Computed values

compound; space group; lab value; method; result
Al3GaC2O2; Pm; -; PBE+D3(BJ); "crystallographic density Dx 3.676 g cm⁻³; mean nearest-neighbor separation 1.921 angstrom; unit-cell edge length a 5.465 angstrom; unit-cell parameter b 3.237 angstrom; length of lattice vector c 5.616 angstrom; angle β between the conventional lattice vectors a and c 110.0 degrees"
BiSI; Pnma; smallest direct gap = 1.63 eV (room-temperature photoluminescence peak); HSE06@PBE; theoretical direct gap Eg,dir 2.628 eV